In experiments on LaNbO4 (C2/c), the highest zone-centre phonon is 803 cm⁻¹ (at room temperature, by Raman spectroscopy, on a polycrystal). With GGA-PBE, we obtain for LaNbO4 (space group I41/a) (+1.5% biaxial strain in the (001) plane) (remark: without LO-TO splitting) a highest optical phonon frequency at Γ of 774 cm⁻¹.
Experimentally, InN (F-43m) has a highest zone-centre phonon of 457 cm⁻¹ (film, Raman scattering). With GGA-PBE, we obtain for wurtzite InN (remark: without LO-TO splitting) a highest optical phonon frequency at Γ of 538 cm⁻¹.